First-principles data

A neutral vacancy on the nickel sublattice (VNi) in FeNiPt6 in P4/mmm was studied in r2SCAN, where its change in net magnetic moment per vacancy equals -1.33 μB.
The (011) surface of double perovskite NaLa2TaO6 was studied in r2SCAN (remark: with the H2O split), where its cation-site H2O adsorption energy equals -1.75 eV and its E_ads(H2O) − E_ads(NH3) on a metal or metalloid ion equals -0.91 eV.
Within r2SCAN, the dilute limit of Ga doping in CrGe (chromium monogermanide) in P2_13 is found to have a solution enthalpy ΔH_sol of gallium of -0.17 eV, an enthalpy of dissolution per Ga atom at saturation of 0.22 eV, a lattice volume change per dissolved gallium atom of 0.9 Å3 and a heat of solution at saturation minus that from the element of 0.39 eV.
HfNb2C2 in Immm was studied in r2SCAN, where its mean atomic volume equals 14 Å^3/atom.
Within r2SCAN+U, RbCrUO6 in P2_1/c is found to have an E_f of -2.7 eV/atom.
Interstitial P in Mg3BN3 in P63/mmc was studied in the study of a defect (r2SCAN, against HSE06's band edges), where its mid-gap defect formation energy in the most favourable chemical-potential limit equals 3.39 eV and its interstitial formation energy at mid-gap (elemental reference) equals 2.11 eV.
SrIn2Sn2 in P-3m1 was studied in r2SCAN, where its E_f equals -0.4 eV/atom.
Within r2SCAN, the (101) surface of ScCoSn in Pnma is found to have a ΔE_ads(H2O) at the r²SCAN level of -0.98 eV, a ΔE_ads(NH3) at the r²SCAN level of -1.16 eV and a r²SCAN relative adsorption energy ΔΔE_ads(H2O − NH3) of 0.176 eV.
A neutral O vacancy in KErW2O8 in C2/c (O-rich) was studied in r2SCAN, where its formation enthalpy equals 5.6 eV.
Sr5Ru19P12 in P-62m was studied in r2SCAN, where its bulk elastic modulus equals 189 GPa.
As measured, SrBiS2F (P4/nmm) has an optical gap of 1.07 eV (at an unstated temperature, by optical absorption, on a powder). Within HSE06+D3, SrBiS2F in P4/nmm is found to have a calculated bandgap of 1.2 eV.
Within r2SCAN, Li4Ho3Sn4 in Immm is found to have a ρ of 6.86 g/cm³, an energy above the convex hull of competing phases of -3 meV/atom and a DOS at the Fermi level of 0.23 per eV per atom.